{"formula": "Ge3S2Se", "sg": "P-3m1", "xc": "DFT (r2SCAN)", "B0 [GPa]": 66}
{"formula": "Pb₃Ti₂SnO₉", "sg": "Pm, no. 6", "case": "+0.8% uniaxial strain parallel to [010]", "xc": "DFT (PBE)", "lattice parameter a [angstrom]": 6.219, "unit cell dimension b [angstrom]": 3.894, "c-axis lattice parameter [angstrom]": 9.114, "density [g cm⁻³]": 7.420, "mean NN distance [angstrom]": 2.026, "minimum first-shell distance around Pb [angstrom]": 2.454}
{"formula": "Al₃PAsSb", "sg": "P3m1, no. 156", "xc": "DFT (LDA)", "enthalpy of formation [eV per atom]": -0.4}
{"formula": "TaCo₃", "sg": "R3̄m, no. 166", "case": "+4.5% uniaxial strain parallel to [0001]", "xc": "EAM (force field)", "mean atomic volume [Å³ per atom]": 13, "measured": "unstrained TaCo3 (R-3m): volume 12.21 Å³/atom (diffraction)"}
{"formula": "Y₂Ru₂GeSi", "sg": "Pmn2₁, no. 31", "xc": "PW91", "mean density of states in a window of roughly ±0.4 eV centred on EF [states/eV per atom]": 0.679}
{"formula": "Nb₂CN", "sg": "Imma, no. 74", "case": "-1% uniaxial strain parallel to [100]", "xc": "DFT (PBE)", "maximum distance from C to its first-shell neighbors [angstrom]": 2.235, "average lateral strain [%]": 0.245}
{"formula": "Bi₃SbS₃Te₃", "case": "free-standing 2D crystal", "xc": "PBE+D3", "electron effective mass m* [m_0]": 0.12}
{"formula": "Ge₃Si₂", "sg": "R3m, no. 160", "xc": "DFT (LDA)", "computed direct band gap [eV]": 0.347}
{"formula": "TaZr3N4", "sg": "R-3m", "xc": "DFT (PBE)", "mean density of states in a window of roughly ±0.2 eV centred on EF [states/eV per atom]": 0.356}
{"formula": "hcp thulium", "sg": "P6₃/mmc, no. 194", "case": "(0001) in-plane biaxial strain of +3%, no out-of-plane cell relaxation", "xc": "DFT (PBE)", "magnetic moment per atom [μB per atom]": 1.1, "measured": "unstrained Tm (P63/mmc): saturation moment per atom 7 μB (extrapolated to 0 K)"}
{"formula": "AlB3N3As", "sg": "Imm2", "xc": "HSE06@PBE", "computed VBM–CBM gap [eV]": 1.7}
{"formula": "TiHfCN", "sg": "R3m, no. 160", "case": "+1.5% uniaxial strain parallel to [0001]", "xc": "DFT (PBE)", "mean density of states in a window of roughly ±0.2 eV centred on EF [states/eV per atom]": 0.314, "mean Fermi speed [10⁵ m/s]": 6.414, "energy relative to the unstrained structure [meV per atom]": 3.315, "σ_uniaxial (tensile > 0) [GPa]": 6.360}